First-principles data

Formula	Space group	System	Method	Remark	Electron affinity [eV]	experimental value
In2GaAsSb2	P3m1	(11-20) surface, 6.7 Å film	DFT (PBE)	-	4.4	-
GeSi<sub>2</sub>N<sub>4</sub>(010) surface	P2<sub>1</sub>/m, no. 11	7.4 Å thick film	revPBE+D3	-	4.6	-
alpha-GeS	-	nanosheet, thickness of 2 layers	rev-vdW-DF2	-	3.7	GeS (Pnma): electron affinity 4.11 eV (photoemission ionisation energy minus band gap)
TaNbO<sub>5</sub>(010) surface	P2<sub>1</sub>/m, no. 11	9.6 Å thick film	DFT (r2SCAN)	-	3.9	-
NaCl-type BaO(110) surface	-	9.8 Å thick film	DFT (PBEsol)	-	1.2	BaO (Fm-3m): electron affinity 1.3 eV
In3Ga3Se4S2	-	sheet	DFT-LDA	doubtful	4.2	-
CdPbSeTe(11-20) surface	P3m1, no. 156	4.6 Å thick film	HSEsol	-	3.1	-
NaBiS<sub>2</sub>(11-20) surface	R-3m, no. 166	4.1 Å thick film	DFT (PBE)	-	2.7	-
rh-In<sub>2</sub>O<sub>3</sub>(0001) surface	-	9.8 Å thick film	HSE06@PBE	-	4.8	In2O3 (Ia-3): electron affinity 4.5 eV
rock-salt MgS(001) surface	Fm-3m, no. 225	15.7 Å thick film	DFT (PBE)	-	2.7	-
Sb<sub>2</sub>Te<sub>3</sub>	Pnma, no. 62	nanosheet, layer number N = 1	PBEsol+D3(BJ)	-	4.1	-
MgTe(10-10) surface	P6<sub>3</sub>mc, no. 186	7.9 Å thick film	LAK	-	3.3	-
anatase-type ZrO<sub>2</sub>(001) surface	I4<sub>1</sub>/amd, no. 141	8.0 Å thick film	optB88-vdW	-	2.8	ZrO2 (phase not stated): electron affinity 2.07 eV
ordered Mg₀.₅Cd₀.₅Cl₂	C2/m, monoclinic	2D sheet, 2 layers	PBE+D3(BJ)	-	3.8	-
CuPt-ordered In<sub>2</sub>AsSb(11-20) surface	-	8.9 Å thick film	PBEsol+D3(BJ)	-	4.1	-
Zn<sub>2</sub>CdO<sub>3</sub>(100) surface	Cmc2<sub>1</sub>, no. 36	5.1 Å thick film	DFT (PBE)	-	4.9	-
In<sub>3</sub>AlP<sub>4</sub>(010) surface	Cm, no. 8	8.3 Å thick film	revPBE	-	3.7	-
BiSbSeTe<sub>2</sub>	R3m, no. 160	nanosheet, layer number N = 1	PBE+D3	doubtful	4.4	-
MoSSe	-	nanosheet	HSEsol	doubtful	3.7	-
wurtzite ZnSe	P63mc	(10-10) surface, 14.0 Å film	HSE06@PBE	-	3.9	ZnSe (cubic, F-43m): electron affinity 4.09 eV
hexagonal CdSe(10-10) surface	-	3.8 Å thick film	DFT (PBE)	-	3.9	CdSe (wurtzite, P63mc): electron affinity 4.95 eV (300 K)
CsKTe<sub>3</sub>(110) surface	Cmc2<sub>1</sub>, no. 36	13.9 Å thick film	HSE06@PBE	-	3.5	-
delta-CdI<sub>2</sub>O<sub>6</sub>	-	nanosheet, layer number N = 1	DFT-LDA	-	3.3	-
β-HgS(110) surface	F-43m, no. 216	6.3 Å thick film	WC	-	4.1	-